First-principles data

1. GeSiO4 in C2, #5, biaxial ε_∥ = +1.5%, (001) plane: HSE06@PBE computed direct gap E_g,dir 6.069 eV
2. fcc Ti: EAM (force field) volume per atom 17.9 Å³ per atom [measured: Ti (P63/mmc): volume 17.66 Å³/atom (diffraction)]
3. MoS2, sheet, -1.6% uniaxial strain in its plane, at right angles to a shortest lattice vector: DFT-LDA ionization potential (IP) 6.06 eV
4. HfSn2 in P6_222, #180, biaxial ε_∥ = -1.2%, (0001) plane: PET-OMat-S (machine-learned potential) ΔE vs. the undeformed cell 3.330 meV atom⁻¹, avg. in-plane stress (+ = tension) -2.019 GPa
5. LiOH in P4/nmm, #129, biaxial ε_∥ = +1%, (001) plane: PET-OMat-S+D3(BJ) (machine-learned potential) ΔE vs. the undeformed cell 0.488 meV atom⁻¹, avg. in-plane stress (+ = tension) 0.883 GPa
6. HfSTe, ultrathin sheet, in-plane ε_xx = ε_yy = +0.5%: HSE06 hybrid DFT computed E_gap 0.24 eV
7. LiZnF3 in Cmcm, #63, under an applied pressure of 16 GPa: MACE-MPA-0 (machine-learned potential) volume per atom 9.1 Å³ per atom
8. AuCu2I3 in P3m1, #156, -2.4% strain applied along the [11-20] axis: PBE+D3(BJ) (remark: doubtful: the differences between the cells may be largely numerical noise or rounding) electron effective mass m* 0.11 m0
9. cubic SrZrO3 in Pm-3m, #221, pressure 5 GPa, Pm-3m symmetry before optimization: DFT-LDA computed E_gap 3.20 eV
10. GaB5N5As in P3m1, #156: LAK density of states N(E) averaged over approximately E_F ± 0.4 eV 0.280 states/eV per atom
11. CoSi2 in P-3m1, #164, lattice fixed to that of CoGe2: SCAN magnetization M 0.28 μ_B/atom
12. β-tridymite SiO2 in P6_3/mmc, #194: r2SCAN meta-GGA (remark: doubtful) directionally averaged hole effective mass (harmonic mean) 1.472 m0
13. hexagonal close-packed Rh, under an applied pressure of 1.5 GPa: GFN1-xTB (tight binding) (remark: without LO-TO splitting) highest optical phonon frequency at Γ 185 cm⁻¹
14. Sc2AlP3 in P-6m2, #187: optB88-vdW volume per atom 18.4 Å³ per atom
15. La2NiVO6 in P4/mmm, #123: DFT (PBEsol) density of states N(E) averaged over approximately E_F ± 0.2 eV 0.379 states/eV per atom, DOS spin polarization near E_F 50.95 %, max. atomic spin moment m_s 0.971 μ_B
16. Na2CoO2 in C2/c, #15: r2SCAN meta-GGA magnetization M 0.20 μ_B/atom
17. CoRuTa4 in P4/mmm: DFT (PBEsol) volume per atom 17.9 Å³ per atom
18. Ga5P2As3 in Imm2, #44, +1% strain applied along the [010] axis: DFT (PBEsol) volume per atom 21.7 Å³ per atom
19. MgHgS2 in R3m: DFT (PBE) (remark: without LO-TO splitting) highest optical phonon frequency at Γ 318 cm⁻¹
20. NiO in F-43m, #216: SevenNet-0 (machine-learned potential) isotropic shear modulus μ (Hill approximation) 15.14 GPa, VRH Young's modulus 43.60 GPa, c11 137.0 GPa, c12 112.0 GPa, c44 17.22 GPa [measured: NiO (Fm-3m): shear modulus 84 GPa (298 K, fully dense), Young's modulus 231.9 GPa (single crystal, 298 K)]
21. Ag3Bi2SbSe6 in P-3m1, #164: PET-MAD-S 1.6 (machine-learned potential) volume per atom 24.6 Å³ per atom
22. rocksalt CrTe: DFT (PBEsol) magnetization M 1.97 μ_B/atom [measured: CrTe (P63/mmc): saturation moment per atom 1.2 μB (extrapolated to 0 K)]
23. CSi7 in Amm2: MEAM (force field) volume per atom 17.7 Å³ per atom
24. Li4Ga4SSe7 in P3m1, #156, lattice fixed to that of In4Ga4SSe7: r2SCAN meta-GGA computed direct gap E_g,dir 0.302 eV
25. wurtzite GaAs in P6_3mc, #186: DFT (PBEsol) bulk elastic modulus 70 GPa [measured: GaAs (zincblende, F-43m): bulk modulus 74.8 GPa]
26. AlB5N6 in Amm2, #38: PBE0@PBE computed E_gap 5.41 eV
27. Rb2MnF4 in I4/mmm: DFT (PBEsol) volume per atom 17.4 Å³ per atom
28. Sc2AlN3 in P-3m1, #164: DFT (PBE) volume per atom 10.5 Å³ per atom
29. BaSrZr2O6 in Pmm2: rigid-ion Morse (force field) (remark: doubtful) lowest ω_opt(Γ) (< 0 if imaginary) 75.81 cm⁻¹
30. Y2GaScN4 in P3m1, #156, under an applied pressure of 3 GPa: DFT (PBE) directionally averaged hole effective mass (harmonic mean) 0.878 m0
31. trigonal Se in P3_221, #154, biaxial ε_∥ = -3.6%, (10-10) plane: PBE+D3(BJ) c 4.947 Å, density 5.471 g/cc, ⟨d_NN⟩ 2.425 Å, minimum first-shell distance around Se 2.418 Å, longest Se–neighbour distance in the first coordination sphere 2.439 Å, lattice strain Δd/d_0 of the (10-10) planes 5.831 % [measured: unstrained Se (hexagonal-rhombohedral, gray, P3121): density 4.8 g/cm³; unstrained Se (γ, P3121): a = 4.36, c = 4.96 Å]
32. FeVN2Cl2 in P-6m2, -2% uniaxial strain along [1-100]: rev-vdW-DF2 volume per atom 15.2 Å³ per atom